Relaxed structures from a DFT study of Na on Pb's site in PbZrO3 (Pbam)

They can include metastable forms and reference structures, such as a clean host or a free molecule. Learned potentials proposed many of the starting structures, and made any amorphous part.

A periodic cell (NaO48Pb15Zr16, charge +2, atomic moments summing to 0.9 μB), relaxed in DD-RSH-CAM:
80
Lattice="-5.9157 0 8.2202 5.9157 0 8.2202 0 11.8259 0" pbc="T T T"
O 0.098 2.95 1.702
O -0.214 9.039 1.849
Zr -1.485 1.549 2.067
Zr 1.437 4.41 2.088
Zr -1.318 7.347 2.092
O 0.298 6.124 2.257
O 0.027 0.035 2.468
Pb 1.973 7.417 3.853
Pb -1.117 10.386 4.016
O -1.44 2.355 4.084
O 1.679 3.977 4.101
O -1.641 7.712 4.101
O 1.361 9.881 4.116
Na 1.165 1.574 4.225
Pb -2.035 4.423 4.484
O -0.417 5.491 5.661
O -0.072 11.807 5.733
O -3.059 5.908 5.78
O 2.651 6.127 5.771
O -2.991 0.102 5.94
O 2.867 0.068 6.056
Zr 1.333 4.351 6.114
Zr -1.449 7.413 6.124
Zr 1.542 10.375 6.124
Zr -1.454 1.434 6.174
Zr 4.336 1.405 6.167
Zr -4.333 10.403 6.166
O -2.694 3.199 6.301
O 3.172 3.155 6.306
O -3.076 8.728 6.327
O 0.224 2.752 6.445
O -0.082 8.863 6.421
O 2.909 8.882 6.484
O -1.262 1.204 8.199
O 4.733 1.199 8.227
Pb -4.767 1.599 8.199
Pb -1.812 4.309 8.24
Pb 4.106 4.321 8.23
O -4.158 4.716 8.22
O 1.745 4.744 8.173
O -1.725 7.111 8.215
Pb 1.813 7.562 8.179
Pb -1.105 10.225 8.244
Pb 4.788 10.276 8.192
O -4.644 10.623 8.233
O 1.208 10.622 8.223
Pb 1.226 1.555 8.308
O 4.132 7.09 8.27
Pb -4.093 7.483 8.29
O 2.989 2.935 9.856
O 0.11 2.925 10.073
O -2.827 3.013 10.06
O -0.222 9.059 10.116
O -3.205 8.651 10.195
O 2.73 8.656 10.155
Zr -1.542 1.423 10.27
Zr 1.46 4.384 10.272
Zr -1.292 7.294 10.265
Zr -4.388 10.434 10.304
Zr 1.623 10.431 10.274
O 0.253 6.047 10.37
O -2.829 11.684 10.423
O 3.069 11.815 10.443
O 0.058 0.016 10.562
O -2.845 5.887 10.613
O 3.387 5.517 10.87
Pb -1.107 10.317 12.146
O -1.377 1.771 12.333
Pb 1.838 7.589 12.281
O -1.591 7.701 12.33
O 1.376 10.048 12.328
O 1.642 4.101 12.362
Pb -1.852 4.218 12.35
Pb 1.151 1.492 12.48
O -0.002 11.815 14.09
O -0.208 5.826 14.321
Zr 1.275 4.52 14.437
Zr -1.413 7.477 14.394
O 0.218 2.778 14.563
O -0.06 8.911 14.644
